Q: What does PBE give for In2Ga3N2As3 (Imm2)?
A: The volume per atom is 20.3 Å^3/atom.

Q: What does r2SCAN give for BaPb3 (R-3m) (-2.25% biaxial strain in the (0001) plane)?
A: The cell parameter a is 7.227 angstrom, the lattice parameter c is 26.44 angstrom, the ρ is 9.482 g/cm³, the average nearest-neighbor distance ⟨dNN⟩ is 3.358 angstrom, the shortest center-to-vertex distance in the Pb coordination polyhedron is 3.149 angstrom and the distance from Pb to its farthest first-shell neighbor is 4.078 angstrom.
In experiments on unstrained BaPb3 (Mg3In type, R-3m), the density is 9.62 g/cm³ (single crystal, X-ray density, single-crystal X-ray diffraction). In experiments on unstrained BaPb3 (hR36, R-3m), a = 7.298, c = 25.765 Å.

Task: estimate the HSE06@PBE result for SrZrO3 (Amm2).
Answer: calculated smallest valence-to-conduction band gap at the same k-point 5.710 eV

Q: What does LDA+SOC give for a two-dimensional crystal of HfZrSe6 (remark: doubtful: the gap is so narrow that the bands may be crossed or inverted)?
A: The calculated smallest valence-to-conduction band gap at the same k-point is 0.352 eV.

Task: estimate the PBE+D3(BJ) result for MgHgI4 (P-4m2) (+0.75% biaxial strain in the (001) plane).
Answer: lowest optical-branch frequency at the BZ center (negative for an imaginary mode) 16.42 cm⁻¹

Q: What does PET-OMat-S (machine-learned potential) give for delafossite CuInO2 (-3% biaxial strain in the (0001) plane, other dimensions held) (remark: without LO-TO splitting)?
A: The ω_max(Γ) is 672 cm⁻¹.
In the lab, unstrained CuInO2 (3-layer polytype, R-3m) shows a highest zone-centre phonon of 678 cm⁻¹ (powder, Raman).

Q: What does rev-vdW-DF2 give for AlB2N3 (Fmm2) (at 0.5 GPa)?
A: The average electron effective mass is 0.49 m_0.

Task: estimate the PBEsol result for TaNbP2 (Cm).
Answer: incompressibility 211 GPa

Task: estimate the MEAM (force field) result for Fe5Co2Ni3 (P2/m) (-2% uniaxial strain along [010]).
Answer: strain energy 3.352 meV per atom and σ (uniaxial, tension positive) -4.915 GPa

Task: estimate the PBE result for CsRb (P4/mmm).
Answer: cell parameter a 5.304 angstrom, lattice parameter c 7.347 angstrom, ρ 1.754 g/cm³, average nearest-neighbor distance ⟨dNN⟩ 5.250 angstrom, shortest center-to-vertex distance in the Rb coordination polyhedron 5.250 angstrom and distance from Rb to its farthest first-shell neighbor 5.304 angstrom

Task: estimate the PBE+D3(BJ) result for Mo2SSe2Te (P21/m) (-1.2% biaxial strain in the (001) plane).
Answer: calculated smallest valence-to-conduction band gap at the same k-point 1.131 eV

Q: What does r2SCAN give for Mg4PI5 (P-62m)?
A: The lowest optical-branch frequency at the BZ center (negative for an imaginary mode) is -133.3 cm⁻¹.

Task: estimate the r2SCAN result for ZnTe (P6422).
Answer: ΔE relative to the ZB phase 164.6 meV per atom

Q: What does SevenNet-0 (machine-learned potential) give for Cd3Cu4O7 (Imm2)?
A: The incompressibility is 89 GPa.

Q: What does PET-OMat-S (machine-learned potential) give for LiNbCl6 (R-3) (-2.4% uniaxial strain along [0001])?
A: The strain energy is 1.157 meV per atom and the σ (uniaxial, tension positive) is -0.601 GPa.

Q: What does GFN1-xTB (tight binding) give for In2PAs (P-4m2) (+1.5% biaxial strain in the (001) plane)?
A: The volume per atom is 27.5 Å^3/atom.

Q: What does PET-OMAD-S (machine-learned potential) give for a two-dimensional crystal of ReMoS4?
A: The E_form is -0.69 eV atom⁻¹.

Q: What does PET-OMAD-S+D3(BJ) (machine-learned potential) give for Sn5S3Se7 (Cm)?
A: The G_Hill is 21.64 GPa, the isotropic Young's modulus in the Voigt–Reuss–Hill (VRH) scheme is 55.62 GPa and the ν_VRH is 0.285.

Q: What does PBEsol give for Mg6CdZnO8 (P4/mmm) (+2% uniaxial strain along [001])?
A: The average electron effective mass is 0.26 m_0.

Task: estimate the PET-OMAD-S (machine-learned potential) result for Cd5Mg3Te8 (Cm) (remark: without LO-TO splitting).
Answer: ω_max(Γ) 258 cm⁻¹

Task: estimate the PBEsol result for InBNSb (P3m1) (+0.75% biaxial strain in the (11-20) plane).
Answer: cell parameter a 3.615 angstrom, lattice parameter c 6.158 angstrom, ρ 6.265 g/cm³, average nearest-neighbor distance ⟨dNN⟩ 1.897 angstrom, shortest center-to-vertex distance in the Sb coordination polyhedron 2.302 angstrom and distance from Sb to its farthest first-shell neighbor 2.303 angstrom

Q: What does LDA give for Si4C3Ge (Amm2) (-2% uniaxial strain along [001])?
A: The D(E) averaged from about 0.2 eV below to about 0.2 eV above EF is 0.096 states/eV per atom.

Q: What does PBEsol give for PdCo3Si8 (R-3m) (at 7.5 GPa)?
A: The D(E) averaged from about 0.4 eV below to about 0.4 eV above EF is 0.268 states/eV per atom.

Task: estimate the PET-MAD-S 1.6 (machine-learned potential) result for YAlN2 (R-3m).
Answer: incompressibility 187 GPa

Q: What does PET-OMat-S+D3(BJ) (machine-learned potential) give for zinc-blende InSb (F-43m) (at 8 GPa)?
A: The volume per atom is 30.6 Å^3/atom.
Experiment gives InSb (F-43m) at ambient pressure a volume of 34.12 Å³/atom (diffraction).

Task: estimate the HSE03 result for SbFeO2F2 (C2/c) (at 2 GPa).
Answer: magnetic moment 0.00 Bohr magnetons per atom

Q: What does WC give for CsPbClBr2 (P4/mmm)?
A: The incompressibility is 24 GPa.

Q: What does PBEsol give for SnGe3S2Se2 (Pm) (-1.2% uniaxial strain along [010])?
A: The direction-averaged hole mass mh (harmonic mean) is 0.366 m_0.

Task: estimate the optB88-vdW result for CaLa2Hf (P-3m1) (remark: without LO-TO splitting).
Answer: ω_max(Γ) 117 cm⁻¹

Q: What does PBEsol give for In4Ga2P3As3 (Cm)?
A: The shortest center-to-vertex distance in the P coordination polyhedron is 2.413 angstrom and the distance from P to its farthest first-shell neighbor is 2.557 angstrom.

Q: What does PET-OMat-S (machine-learned potential) give for CoAg2Al (P3m1) (+0.75% uniaxial strain along [11-20])?
A: The volume per atom is 15.4 Å^3/atom.

Task: estimate the GLLB-SC result for a two-dimensional crystal of CdPb5O6.
Answer: calculated smallest valence-to-conduction band gap at the same k-point 4.384 eV